| crystal | space group | case | theory | volume [A^3/atom] | observed |
|---|---|---|---|---|---|
| ZrAl2Si | I-4m2 | - | r2SCAN | 16 | - |
| MgInZr8Cu2 | I4/mmm, No. 139 | - | LDA | 20 | - |
| Pt2Ge | I4/mmm, No. 139 | - | PET-MAD-S 1.6 (machine-learned potential) | 16 | - |
| CsRb5Au2Br4 | C2/m, No. 12 | biaxially strained by -1.5% in the (001) plane | PBEsol | 41 | - |
| PdCo8 | I4/mmm | +2% biaxial strain in the (001) plane | r2SCAN+rVV10 | 11 | - |
| Al4S4TeSe | Imm2, No. 44 | - | revM06 | 25 | - |
| BaPtGe3 | I4mm | - | r2SCAN | 22 | volume = 21.31 Å³/atom (293 K, diffraction) |
| GaAlBi2 | I-42d | - | PET-OMat-S (machine-learned potential) | 34 | - |
| Y3H3I2ClBr3 | Cm | - | r2SCAN+D3(BJ) | 24 | - |
| GaAl3As2PSb | Pm, No. 6 | biaxially strained by -0.5% in the (001) plane | r2SCAN | 24 | - |
| CaO | P6_3/mmc, No. 194 | biaxially strained by +0.75% in the (0001) plane | rigid-ion Morse (force field) | 14 | unstrained CaO (Fm-3m): volume = 13.95 Å³/atom (298 K, diffraction) |
| Ag3Si | P6_3/mmc, No. 194 | - | HSE06 | 17 | - |
| Mg3BN3 | P4/mmm | -1.2% uniaxial strain along [110] | PBEsol | 11 | unstrained Mg3BN3 (P63/mmc): volume = 12.46 Å³/atom (diffraction) |
| chalcopyrite ZnSiAs2 | I-42d, No. 122 | external pressure of 6 GPa | HSE06 | 20 | - |
| Rb4ClBr3 | Pm-3m, No. 221 | uniaxial [110] strain of +1.2% | BEEF-vdW | 43 | - |
| BaSrYAsO6 | F-43m, No. 216 | - | HSE06 | 13 | - |